DFT results

BiSi15 (space group P1), middle pair
functional: LDA
remark: doubtful: the reference from which the result counts may be unsound
defect pairing energy (negative when pairing is favourable): 0.363 eV

Hg2Na, (10-10) thin film, about 14 Å thick
functional: PBE
unit cell dimension a: 3.319 Å
lattice parameter b: 5.189 Å
average nearest-neighbor distance ⟨d_NN⟩: 3.152 Å
separation of the outermost nuclei along the surface normal: 12.49 Å

WGeSi (space group Cmmm, No. 65), neutral Si_W defect (next to 4 Ge and 6 Si), 36-atom cell, from the pure elements
functional: MACE-MPA-0 (machine-learned potential)
formation enthalpy: 3.26 eV

Pb5Se3Te2 (space group C2/m), (100) surface, 6.5 Å film
functional: PBE
surface formation energy: 0.37 J/m^2

In2CaSi2 (space group P2, No. 3), Ge_Si defect (5-fold site), 1 in 12
functional: r2SCAN
remark: doubtful: it includes the strain energy of another functional's geometry
ΔE_sub: -0.45 eV

Ga4TeSe2S (space group P3m1, No. 156), neutral S_Ga defect (site 3 of 4), 32-atom cell
functional: PBE+D3(BJ)
remark: doubtful: the moment doesn't fit the electron count, so bands are partly filled on this k-mesh
net spin magnetisation per cell: 0.894 μB
highest spin moment of any atom: 0.168 μB

SnAuCu, (001) thin film, about 13 Å thick, with Si for the outermost Sn
functional: PBE
remark: doubtful
N(E) within ~0.2 eV of E_F: 0.317 states/eV per atom

rock-salt SnTe (space group Fm-3m), neutral Sn-on-Te antisite, 32-atom cell, Sn-rich
functional: LDA
remark: doubtful: it includes the strain energy of another functional's geometry
formation enthalpy: 0.58 eV

hexagonal CdTe
functional: PBE
average volume per atom: 36.3 Å3/atom
expt.: CdTe (F-43m): volume = 34.01 Å³/atom (diffraction)

AlAs, (110)-oriented surface, 6.0 Å film
functional: PBEsol
conduction band minimum below the vacuum level: 5.15 eV
expt.: AlAs (zincblende, F-43m): electron affinity = 3.5 eV (298 K)

NiCoGeSi3 (space group R3m, No. 160), (11-20)-oriented surface, 7.7 Å film
functional: PBE
average nearest-neighbor distance ⟨d_NN⟩: 2.341 Å
vertical distance between the film's topmost and bottommost nuclei: 6.201 Å
shortest interatomic contact: 2.310 Å

CSi3 (space group P-4m2)
functional: PBE+D3
N(E) within ~0.4 eV of E_F: 0.117 states/eV per atom